LiTaSe3 (#161) by hybrid DFT (HSE06) -> theoretical band-gap energy 1.38 eV
Np (#229) by PBEsol+SOC -> theoretical band-gap energy 0.00 eV [lab value: Np (Pnma): band gap 0 eV (a metal, no gap)]
ZrCo6Si6 (P6/mmm), +1.12% shear strain between [1-100] and [0001] by DFT (PBEsol) -> theoretical band-gap energy 0.00 eV
Ti3Sn (Pm-3m), +2.4% biaxial strain in the (110) plane by r²SCAN+SOC -> theoretical band-gap energy 0.00 eV
Co2BiSbO6 (#148), without spin polarization by DFT (PBEsol) -> theoretical band-gap energy 0.00 eV
SnBr2O3S2 (#152) by HSE06+D3(BJ) -> theoretical band-gap energy 1.54 eV
YScAu2Si2 (#156), pressurized to 4 GPa by DFT (PBEsol) -> theoretical band-gap energy 0.00 eV
RuGe (#12) by hybrid DFT (HSE06) -> theoretical band-gap energy 0.00 eV [lab value: RuGe (B20 cubic, P213): band gap 0.15 eV (ceramic, electrical resistivity)]